Calculated properties

| Crystal | Symmetry | System | experimental value | Theory | Remark | Result |
|---|---|---|---|---|---|---|
| lead strontium hafnium oxide (PbSrHf2O6) | P-6m2 | at the lattice parameters of PbSrPt2O6 | - | DFT-r2SCAN | doubtful | average electron effective mass 0.47 mₑ |
| GeSe2 (germanium diselenide) | P3221 | - | - | MACE-MPA-0 (machine-learned potential) | - | mean atomic volume 27.4 Å³ per atom |
| NbAs | Fm-3m | - | - | PET-OMAD-S (machine-learned potential) | - | enthalpy of formation -0.29 eV/atom |
| Fe2CoZn intermetallic | P4/mmm | - | - | PET-OMat-S (machine-learned potential) | - | K_0 141 GPa |
| MnVAsBi | P3m1 | - | - | SevenNet-l3i5 (machine-learned potential) | - | enthalpy of formation -0.01 eV/atom |
| LuTaO4 (lutetium tantalate) | P-4m2 | - | - | MACE-MPA-0 (machine-learned potential) | - | min. optical phonon freq. at Γ (imag. as negative) -123.4 cm-1 |
| rutile-type tungsten dioxide | - | - | - | DFT-PBE | - | density of states within about 0.2 eV of the Fermi energy 0.251 states/eV per atom |
| ordered HgS0.2Se0.8 | R3m | +2% [0001] uniaxial strain | - | DFT-PBEsol | - | lattice parameter along the a axis 4.281 angstrom; length of lattice vector c 53.87 angstrom; mass per unit volume 7.870 g cm⁻³; mean nearest-neighbour (NN) spacing 2.633 angstrom; minimum first-shell coordination distance d_min of Se 2.658 angstrom; maximum first-shell bond length around selenium 2.680 angstrom |
| KInBr2 | P-3m1 | - | - | DFT-r2SCAN | - | mean atomic volume 36.5 Å³ per atom |
| ordered MnZr0.5Ti0.5O3 | R3 | - | - | mBJ | not the ground state | largest on-site spin moment 4.577 μ_B |
| BaC2 (barium acetylide) | R-3m | - | - | HSE06@PBE | - | calculated band gap 2.58 eV |
| rhombohedral aluminium fluoride | - | at 2 gigapascals | - | DFT-PBE | - | average electron effective mass 0.54 mₑ |
| SnSb (tin antimonide) | P4/mmm | - | - | DFT-PBE | - | density of states within about 0.2 eV of the Fermi energy 0.559 states/eV per atom |
| scandium barium tantalum oxide (ScBa2TaO6) | Amm2 | - | - | MACE-MPA-0 (machine-learned potential) | - | arithmetic mean of the Voigt and Reuss shear moduli 77.47 GPa; E_Hill 192.6 GPa; Poisson's ratio (Voigt–Reuss–Hill average) 0.243; longitudinal sound speed in the polycrystalline material 5.791 km s⁻¹; shear sound speed (polycrystalline) 3.376 km s⁻¹; Debye temperature (elastic) 456.4 K |
| ordered Hf0.5Zr0.5Ge0.5Sn0.5O4 | I-4 | - | - | mBJ | doubtful | average electron effective mass 1.95 mₑ |
| SrAl2Te4 | I422 | - | - | rev-vdW-DF2 | - | C33 75.86 GPa; C44 20.92 GPa; Poisson's ratio (Voigt–Reuss–Hill average) 0.247; longitudinal sound speed in the polycrystalline material 3.341 km s⁻¹; shear sound speed (polycrystalline) 1.936 km s⁻¹; Debye temperature (elastic) 198.8 K |
| niobium tungsten silicide (NbWSi4) | P21/m | -1.2% (001) biaxial strain | - | DFT-PBEsol | - | density of states within about 0.4 eV of the Fermi energy 0.254 states/eV per atom; strain energy per atom 7.085 meV/atom; average in-plane stress (tensile positive) -6.789 GPa |
| ordered W0.75Mo0.25Se1.5Te0.5 | Pmm2 | +1% [001] uniaxial strain | - | PBE+D3(BJ) | - | mean atomic volume 21.1 Å³ per atom |
| wurtzite aluminum arsenide | - | - | AlAs (F-43m): volume = 22.67 Å³/atom (diffraction) | SevenNet-0 (machine-learned potential) | - | mean atomic volume 23.6 Å³ per atom |
| Mo3NbC3Si | Immm | - | - | DFT-r2SCAN | - | density of states within about 0.2 eV of the Fermi energy 0.653 states/eV per atom |
| ordered Sn0.5Ge0.5 | P63mc | - | - | DFT-PBE | - | Fermi-level density of states 0.016 states/eV per atom |
| lithium ruthenium copper oxide (LiRu2CuO6) | R32 | - | - | AM05 | - | mean atomic volume 9.9 Å³ per atom |
| ordered Ge0.5Si0.5C | R3m | - | - | DFT-PBE | without LO-TO splitting | top zone-centre optical mode 897 cm-1 |
| CrMnPBi | P3m1 | - | - | DFT-PBEsol | - | mean atomic volume 16.6 Å³ per atom |
| Mo6PtAl intermetallic | Pm-3 | -1% [001] uniaxial strain | - | DFT-PBEsol | - | mass per unit volume 11.03 g cm⁻³; mean nearest-neighbour (NN) spacing 2.505 angstrom; minimum first-shell coordination distance d_min of Mo 2.404 angstrom; maximum first-shell bond length around molybdenum 3.028 angstrom; avg. transverse strain ε_T 0.221 % |
| nickel tin antimonide (NiSnSb2) | R3m | - | - | DFT-PBEsol | - | density of states within about 0.2 eV of the Fermi energy 0.627 states/eV per atom; avg. Fermi velocity v_F 5.657 10⁵ m/s |
| lithium strontium tantalum telluride (Li2SrTa2Te7) | I4/mmm | - | - | DFT-PBEsol | - | density of states within about 0.4 eV of the Fermi energy 0.461 states/eV per atom |
| WSTe | - | sheet | - | PBE0@PBE | - | calculated band gap 2.41 eV |
| TiCoCu2 intermetallic | P4mm | +1.5% (001) biaxial strain | - | MACE-MPA-0 (machine-learned potential) | - | strain energy per atom 3.715 meV/atom; average in-plane stress (tensile positive) 3.160 GPa |
| RuPt intermetallic | P-6m2 | at 4 gigapascals | - | DFT-PBEsol | - | mean atomic volume 14.0 Å³ per atom |
| Fe2Co3Ni3 intermetallic | P-4m2 | +1% (001) biaxial strain | - | DFT-PBEsol | - | density of states within about 0.2 eV of the Fermi energy 0.746 states/eV per atom; spin polarisation of the electronic states near the Fermi level -42.12 %; largest on-site spin moment 2.655 μ_B |
| K2Se3 (potassium triselenide) | Cmc21 | -1% (010) biaxial strain | unstrained K2Se3 (Cmc21): volume = 30.89 Å³/atom (diffraction) | DFT (LDA) | - | mean atomic volume 27.0 Å³ per atom |